DFT-r2SCAN run on Al2Co, (001) slab, thickness ≈ 8 Å, Ru substituted for the outermost Al finished: theoretical band gap = 0.00 eV
DFT-PBE run on KAuC2N2 (R-3), Na substituting for K (site 1 of 2), 1 in 6 finished: substitutional energy = 0.37 eV
DFT-PBE run on C49 titanium disilicide(001) slab (Cmcm, no. 63), 3.6 Å thick finished: workfunction = 4.32 eV; vs measured: TiSi2 (Fddd): work function 4 eV
PBE+D3(BJ) run on MoNbS4 (R3m, no. 160), neutral Nb vacancy (V_Nb), 24 atoms/cell finished: average outward displacement of the defect's nearest neighbors = 0.022 angstrom, largest host-atom relaxation distance = 0.068 angstrom
HSE03 run on SnZrSr2O6(100) slab (P4/mbm, no. 127), 5.8 Å thick finished: E_vac − E_CBM = 2.38 eV
DFT (LDA) run on SnGe3 (P-3m1), (10-10) surface, 10.8 Å film, hydrogen-capped finished: IP = 4.03 eV
DFT-PBE run on CoMnLi2As2(001) slab (P-4m2, no. 115), 12.4 Å thick (remark: doubtful) finished: magnetic moment per atom = 0.26 μB per atom
MACE-MPA-0 (machine-learned potential) run on NiRhAs (P4/nmm, no. 129) finished: volume per atom = 13.4 Å^3/atom; vs measured: volume 13.05 Å³/atom (diffraction)